First-principles data

compound & space group & case & theory & result & measured \\
\hline
C₆Si₄TaTi & #156 & neutral titanium vacancy, 48-atom cell & hybrid DFT (HSE06) & density of states within about 0.4 eV of the Fermi level 0.181 states/eV per atom & - \\
Sc2Rh4Pt2B & I4/mmm & (101) surface, 13.8 Å film & DFT-PBEsol & computed band gap 0.00 eV & - \\
Ag₂HgO₄ & #88 & cadmium atom occupying a silver lattice site, 1 in 8 & DSH & net spin moment of the cell 1 μB; largest spin moment on one atom 0.254 μB & - \\
(110) CuHf₄Zn surface & #123 & 4.5 Å film & MACE-MPA-0 (machine-learned potential) & surface energy 1.60 J/m2 & - \\
BaHf₂O₆Pb & #225 & - & GW (G0W0@HSE06) & computed band gap 4.15 eV & - \\
cubic Li₂S & - & - & PET-OMat-S (machine-learned potential) & volume 15.4 Å³/atom & volume = 15.62 Å³/atom (diffraction) \\
Nb₄SiZn & #124 & neutral silicon vacancy, 24-atom cell & DFT-PBEsol & density of states within about 0.4 eV of the Fermi level 0.804 states/eV per atom & - \\
InAsF6 & R-3 & (11-20) surface, 7.6 Å film & r²SCAN+SOC & electron affinity 3.60 eV & - \\